Simulation summary

| compound | symmetry | theory | remark | volume per atom [Å3/atom] | observed |
|---|---|---|---|---|---|
| Sr8Ag | I4/mmm | r²SCAN | - | 49.4 | - |
| tetragonal rubidium sodium oxide RbNaO | P4/nmm | HSE | - | 18.0 | - |
| triclinic Lu$_{3}$Sc$_{3}$Se$_{4}$S$_{4}$ | P-1 | r²SCAN | - | 22.6 | - |
| GeC3 | P-4m2 | r²SCAN | - | 8.6 | - |
| VAu | P21/m | PBEsol+D3(BJ)-ATM | - | 14.7 | - |
| tetragonal MgGeN$_{2}$ | I-42d | GGA-PBEsol | - | 11.8 | - |
| tetragonal silver tantalum niobium oxide Ag$_{2}$TaNbO$_{6}$ | P4/mmm | HSE | - | 12.4 | - |
| monoclinic lithium barium bismuth antimonide Li$_{8}$Ba$_{2}$Bi$_{3}$Sb | Pm | GGA-PBEsol | - | 24.9 | - |
| hexagonal scandium iron silicide ScFeSi | P-62m | DFT-LDA | doubtful | 13.7 | - |
| Cs2GeBr3Cl2I | Cm | mBEEF | - | 37.9 | - |
| orthorhombic lanthanum sulfide La$_{2}$S$_{3}$ | Fddd | r²SCAN | - | 31.8 | La2S3 (Pnma): volume 25.78 Å³/atom (diffraction) |
| orthorhombic ordered Zr$_{0.5}$Hf$_{0.5}$Pd | Cmmm | r²SCAN | - | 18.4 | - |